DFT results

1. CsAlSeS (C2/c): hybrid DFT (HSE06) calculated band-gap energy 4.08 eV
2. Zr$_{3}$O$_{4}$S$_{2}$ (P-3m1): hybrid DFT (HSE06) calculated direct band gap 3.23 eV
3. BeTe (F-43m): AFQMC on cohesion (against r2SCAN) cohesive energy correction ΔE$_{coh}$ from AFQMC 0.00 eV atom⁻¹
4. IrInSn (F-43m): DFT (r2SCAN) magnetic moment 0.00 μ_B/atom
5. NiGaSi (I4/mmm): DFT (r2SCAN) formation energy -0.27 eV atom⁻¹
6. Cs$_{3}$CoCl$_{5}$ (I4/mcm): r2SCAN+U average volume per atom 34.7 Å^3/atom [measured: volume = 33.17 Å³/atom (10 K, diffraction)]
7. SrAgO$_{2}$ (Cmcm): DFT (r2SCAN) volumetric mass density 5.94 g/cm^3, E$_{hull}$ (compound itself excluded from the hull) 67 meV/atom
8. Cs$_{2}$SrF$_{4}$ (I4/mmm): DFT (r2SCAN) average volume per atom 23.9 Å^3/atom